Computed values

Task: estimate the r2SCAN+rVV10 result for Fe2OTeCl2 (Pmmn) (at 1 GPa).
Answer: net moment 1.3 μB per atom

Task: estimate the WC result for CrFe2Ru (I4/mmm) (remark: doubtful).
Answer: density of states within about 0.2 eV of the Fermi level 1.071 states/eV per atom, mean Fermi velocity 3.476 10⁵ m/s, spin polarisation near the Fermi level -41.25 % and largest spin moment on one atom 1.074 μB

Task: estimate the PBEsol result for BiTe (Fm-3m) (-0.75% biaxial strain in the (001) plane).
Answer: volume 32 Å³ per atom
Experimentally, unstrained BiTe (Fm-3m) has a volume of 33.85 Å³/atom (diffraction).

Task: estimate the HSE06 result for CaV2O6 (P4/mmm) (on the lattice of CaTa2O6).
Answer: calculated band gap 0.8 eV

Q: What does r2SCAN+rVV10 give for CuO (P4/nmm)?
A: The density is 5.806 g/cm³, the mean distance to the nearest neighbour is 1.929 Å, the lattice constant a is 3.818 Å, the lattice constant c is 3.122 Å and the shortest distance from Cu to another atom is 1.929 Å.
Experimentally, CuO (monoclinic, C2/c) has a density of 6.4 g/cm³ (298 K).

Q: What does rSCAN give for Cs2NiBrCl5 (I4mm) (under biaxial strain of +2.4% in the (001) plane)?
A: The calculated band gap is 0.8 eV.

Task: estimate the PBEsol result for Sr2Ta3O8 (C2/m).
Answer: volume 14 Å³ per atom

Q: What does PBEsol give for V4Mo (R-3m)?
A: The density of states within about 0.2 eV of the Fermi level is 1.352 states/eV per atom.

Task: estimate the mTASK result for CuC2N3 (Cmcm) (applied [001]–[100] shear of +3.6%).
Answer: mean electron mass 0.39 electron masses

Task: estimate the HSE06 result for columbite-type SnO2 (-1.2% axial strain in the [001] direction).
Answer: lattice constant a 4.757 Å, lattice constant b 5.750 Å, lattice constant c 5.169 Å, density 7.081 g/cm³, mean distance to the nearest neighbour 2.029 Å and shortest distance from Sn to its first shell of neighbours 2.029 Å
Experiment gives SnO2 (Pbcn) a = 4.714, b = 5.727, c = 5.214 Å (powder, X-ray diffraction, on the paper's own axes). Experiment gives unstrained SnO2 (rutile, P42/mnm) a density of 6.994 g/cm³.

Q: What does r2SCAN+D4+SOC give for C6H6N2O2Te (P-1) (pressure: 1.5 GPa)?
A: The mean electron mass is 2.39 electron masses.

Task: estimate the N12 result for Ta2PdS6 (C2/m) (ε_biax = +3% in the (100) plane, all other strains zero) (remark: doubtful: the gap is so narrow that the bands may be crossed or inverted).
Answer: calculated smallest direct gap 0.462 eV

Q: What does PBEsol give for EuAg2Si2 (I4/mmm)?
A: The lattice constant a is 4.209 Å, the lattice constant c is 10.51 Å, the density is 7.563 g/cm³, the mean distance to the nearest neighbour is 2.588 Å, the shortest distance from Eu to its first shell of neighbours is 3.191 Å and the longest distance from Eu to its first shell of neighbours is 3.366 Å.
Experiment gives it a = 4.309, c = 10.49 Å (diffraction).

Task: estimate the PET-OMat-S (machine-learned potential) result for InScN2 (P-3m1).
Answer: shear modulus (Hill average) 59.68 GPa, Young's modulus (Hill average) 156.9 GPa, elastic constant C11 210.5 GPa, elastic constant C12 136.0 GPa, elastic constant C13 93.74 GPa and elastic constant C33 205.1 GPa

Task: estimate the MACE-MPA-0 (machine-learned potential) result for Co2Cu4AgTi (Pmm2).
Answer: volume 13 Å³ per atom

Q: What does PBEsol give for Fr3HBr2 (P-3m1)?
A: The bulk modulus is 10 GPa.

Q: What does HISS give for ZrMn6GaGe5 (P-6m2)?
A: The calculated band gap is 0.0 eV.

Q: What does r²SCAN give for Sc2LiGa2 (P4/mbm)?
A: The density is 4.081 g/cm³, the mean distance to the nearest neighbour is 2.708 Å, the lattice constant a is 6.856 Å, the lattice constant c is 4.091 Å and the mean distance from the Li site to its 4 nearest neighbours is 2.667 Å.

Task: estimate the PET-OMat-S (machine-learned potential) result for WTa2VC3 (R3m) (remark: without LO-TO splitting).
Answer: top optical phonon 690 cm⁻¹

Q: What does PBEsol give for NiCl3 (R-3c)?
A: The volume is 18 Å³ per atom.

Task: estimate the mBJ result for Pb5TaSb3O15 (P3m1).
Answer: calculated smallest direct gap 2.394 eV

Task: estimate the SOGGA result for naphthalene (C10H8) (remark: doubtful: it includes the strain energy of another functional's geometry).
Answer: energy of formation 0.0 eV per atom
In the lab, it shows a formation enthalpy of 78.53 kJ/mol, or 0.04522 eV/atom (298.15 K, combustion calorimetry).

Q: What does SevenNet-l3i5 (machine-learned potential) give for Pt3Cu5 (Cmmm)?
A: The shear modulus (Hill average) is 53.92 GPa, the Young's modulus (Hill average) is 146.0 GPa, the Poisson's ratio (Hill average) is 0.353, the longitudinal speed of sound in a polycrystal is 4.123 km/s, the transverse speed of sound in a polycrystal is 1.962 km/s and the elastic Debye temperature is 276.8 K.

Q: What does MACE-MPA-0 (machine-learned potential) give for LaW2Si2C (P4/mmm)?
A: The elastic constant C44 is 81.20 GPa, the Poisson's ratio (Hill average) is 0.295, the longitudinal speed of sound in a polycrystal is 5.619 km/s, the transverse speed of sound in a polycrystal is 3.032 km/s and the elastic Debye temperature is 395.9 K.